Q: What does DFT (r2SCAN) give for the (001) surface of Si9O4N7 (P21) (remark: may be polar)?
A: The surface formation energy is 1.6 J/m^2.

Task: estimate the DFT (r2SCAN) result for Ba3Cu4Si2 (Cmmm, orthorhombic).
Answer: calculated band-gap energy 0.0 eV

Q: What does DD-RSH-CAM with spin-orbit coupling give for K2Ba2ZrTiTa2O12 (R-3m)?
A: The calculated band-gap energy is 4.6 eV.

Q: What does DFT (r2SCAN) give for Ni4Zn3Ge (211) (Im-3m, cubic) (spin-restricted)?
A: The surface formation energy is 1.6 J/m^2.

Q: What does r2SCAN+U give for V2O5 (Fdd2)?
A: The average volume per atom is 18 Å³/atom.
Experiment gives V2O5 (Pmmn) a volume of 12.65 Å³/atom (diffraction).

Task: estimate the hybrid DFT (HSE06) result for ZnAlAsS (Pmn21).
Answer: calculated Eg^dir 2.59 eV and calculated electronic band gap Eg with SOC included 2.54 eV

Q: What does r2SCAN+rVV10 give for the (100) surface of RuTeS (Pbca)?
A: The surface formation energy is 1.3 J/m^2.

Q: What does r2SCAN+D4 give for SbAs7S6 (Pm, monoclinic)?
A: The bulk elastic modulus is 10 GPa.